First-principles data

Compound; Space group; System; Method; Remark; Atomic volume [Å³/atom]; experiment
PbTi3O; Pm-3m, #221; -; DFT (PBEsol); -; 14.7; -
fluorite-type silica; -; -; DFT-LDA; -; 7.8; SiO2 (P3221): volume = 12.56 Å³/atom (diffraction)
SrAuSe2; C2/m; -; HSE06 hybrid DFT; doubtful: the cells may differ in a second way, such as a distortion that only some of them made, so their differences needn't come from the stated change; 26.8; -
Al4Pt3CoNb4; Pm, #6; -2.4% [010] uniaxial strain; DFT (PBEsol); -; 15.2; -